The (110) surface of RhCoAl2 (Fm-3m) (8.2 Å film) was studied in hybrid DFT (HSE06), where its electron work function equals 4.73 eV.
Within DFT (r2SCAN), Cs₂Li₂TiO₄ (P-1) is found to have a lattice parameter a of 5.795 Å, a unit-cell edge length b of 5.902 Å and a length of lattice vector c of 9.386 Å. In the lab, Cs2Li2TiO4 (P-1) shows a = 5.826 Å (powder, Guinier-Simon X-ray diffraction, on the paper's own axes).
MnHgC₄N₄S₄ (I-4) was studied in AM05, where its highest spin moment of any atom equals 3.788 Bohr magnetons.
The (010) surface plane of V₉W (P2₁/m) (6.3 Å thick layer) was studied in SOGGA (remark: doubtful: it includes the strain energy of another functional's geometry), where its γ_surf equals 2.97 J m⁻².
Zr₂CrN₃ (Immm) was studied in DFT (PBEsol), where its magnetic moment equals 0.38 μB per atom.
A neutral V-on-Au antisite in V4AuSiC2 (P-6m2) (32-atom cell) was studied in DFT (r2SCAN), where its DOS within ~0.4 eV of EF equals 0.674 states/eV per atom.
Si incorporated on the C sublattice (SiC) in Ta₃AlC₂ (P6₃/mmc) (1 out of 16) was studied in DFT (r2SCAN), where its lattice parameter a equals 3.112 Å, its length of lattice vector c equals 19.27 Å, its doped-site bond distance d_avg, averaged over the 6 nearest neighbours equals 2.364 Å and its lattice volume change on a per-atom basis equals 1.958 %.
Within hybrid DFT (HSE06), the (100) surface plane of BaAl₂S₄ (P4/nbm) (7.7 Å thick layer) is found to have a mean nearest-neighbor separation of 2.388 Å, a film thickness t from the outermost nuclear positions of 6.364 Å and a shortest interatomic contact of 2.239 Å.
Within OFR2, SnPt₇Al₄ (Cm) (intermediate pair configuration) is found to have a DOS within ~0.4 eV of EF of 0.324 states/eV per atom.
Within optB88-vdW, Nb₂Mo₂AlC₃ (P6₃/mmc) is found to have a DOS within ~0.4 eV of EF of 0.468 states/eV per atom.
Within DFT (PBEsol), the (110) surface plane of CoNiSi (Pnma) (5.9 Å thick layer) is found to have a magnetic moment of 0.29 μB per atom.
MgTi₂Rh₃ (P4/mmm) was studied in hybrid DFT (HSE06), where its DOS within ~0.4 eV of EF equals 0.499 states/eV per atom.
The (11-20) surface plane of BaCdOPo (P6₃mc) (8.9 Å thick layer) was studied in hybrid DFT (HSE06), where its γ_surf equals 0.25 J m⁻².
Within r²SCAN+SOC, Sn incorporated on the Al sublattice (SnAl) in MgSc₂Ru₄Al (P4/mmm) (1 out of 4) (remark: doubtful: it includes the strain energy of another functional's geometry) is found to have a substitution energy E_sub of 0.48 eV.
Pb₆Se₅Te (P-3m1) was studied in DFT (PBEsol), where its calculated direct band gap equals 0.260 eV.
A neutral Sb vacancy (3-fold site) in Ba3Sc2Sb4 (C2/m) (36-atom cell, from the pure elements) was studied in MS0 (remark: doubtful: it includes the strain energy of another functional's geometry), where its formation enthalpy equals 3.34 eV.